CH4N5Cl (Cc): theory against experiment

Volume
- lab: 12.11 Å³/atom (diffraction)
- calculated, r2SCAN+rVV10: 11.37 Å³/atom